| Crystal | Space group | Functional | Result | experiment |
|---|---|---|---|---|
| tetragonal YHf2Ir3 | P4/mmm | r2SCAN | mass density 15.42 g/cm³; E_hull (compound itself excluded from the hull) 16 meV/atom; cohesive energy 7.34 eV per atom; total density of states (TDOS) at E_F 0.68 per eV per atom | - |
| trigonal LiCuF4 | P-3 | r2SCAN | maximum local moment m_max 1.15 μ_B; magnetisation μ_0M 0.13 T | - |
| orthorhombic CaNi5Ge3 | Cmcm | r2SCAN | net spin moment 0.00 μB per atom | - |
| orthorhombic BaZn2 | Imma | r2SCAN | volume per atom 25.8 Å^3/atom | - |
| rhombohedral ZnHfF6 | R-3 | r2SCAN | heat of formation -3.51 eV per atom | - |
| AgAuS | Fddd | r2SCAN+rVV10 | mass density 9.11 g/cm³; cohesive energy 3.43 eV per atom | AgAuS (petrovskaite): density 9.44 g/cm³ (X-ray density) |
| tetragonal Cs2NaMnBr6 | I4/mmm | r2SCAN+U | volume per atom 33.2 Å^3/atom | - |
| Cu3Au-type HfPt3 | - | r2SCAN | modulus of rigidity 119.3 GPa; modulus of elasticity in tension 309 GPa | - |
| hexagonal PtAl | P6_3/mmc | PBE | heat of formation -0.90 eV per atom | PtAl (P213): formation enthalpy -47.95 kcal/mol (298 K) |
| monoclinic Sr2Ca2NiO5 | C2/m | r2SCAN+U | mass density 4.64 g/cm³; E_hull (compound itself excluded from the hull) 124 meV/atom | - |
| Ag3VO4 | I-42m | r2SCAN+rVV10 | volume per atom 14.9 Å^3/atom | Ag3VO4 (C2/c): volume 14.55 Å³/atom (153 K, diffraction) |
| TlMoCl4 | Cmcm | r2SCAN+U+rVV10 | maximum local moment m_max 2.09 μ_B; magnetisation μ_0M 0.00 T; FM stabilisation energy against the most favourable competing order -34 meV per magnetic atom | - |